geikielite (MgTiO3) [R-3] by r2SCAN → static dielectric constant 17.9 [experiment: static permittivity = 16 (microwave circulator material)]
monoclinic NdPO4 (neodymium(III) phosphate) [P21/c] by r²SCAN+D3 → static dielectric constant 10.6 [experiment: static permittivity = 10.3 (ceramic, microwave frequency)]
cristobalite-type boron orthophosphate by HSE06+D3 → static dielectric constant 4.6
Ca2ZnSi2O7 [P-421m] by r2SCAN → static dielectric constant 10.7 [experiment: static permittivity = 11 (polycrystal, microwave measurement)]
monoclinic Zn2Te3O8 [C2/c] by PBE+D3 → static dielectric constant 18.7 [experiment: static permittivity = 16.2 (monoclinic, ceramic, microwave)]
tetragonal CoTa2O6 (cobalt(II) tantalate) [P42/mnm] by HSEsol → static dielectric constant 28.3 [experiment: static permittivity = 29 (microwave dielectric measurement)]
BaSi2O5 [Pnma] by r²SCANh → static dielectric constant 7.5 [experiment: static permittivity = 6.7 (polycrystal, 92% dense, Hakki-Coleman resonator)]
monazite lanthanum(III) phosphate by B3LYP → static dielectric constant 12.2 [experiment: static permittivity = 11.1 (ceramic, at microwave frequency)]
CaF2 [Fm-3m] by PBE+D3 → static dielectric constant 8.1 [experiment: static permittivity = 6.7 (fluorite, 293 K)]
TbFeO3 [Pnma] by r²SCAN, with HSE06's ε∞ → static dielectric constant 28.2 [experiment: static permittivity = 20.5 (orthorhombic perovskite, single crystal, along a, 300 K, infrared reflectivity fit)]
Bi2O2Se [I4/mmm] by revPBE+D3 → static dielectric constant 115.0 [experiment: static permittivity = 500 (single crystal, in the basal plane, infrared reflectivity fit)]
LiF (lithium fluoride) by PBE+D3 → static dielectric constant 9.1 [experiment: static permittivity = 9.27 (298 K, static field)]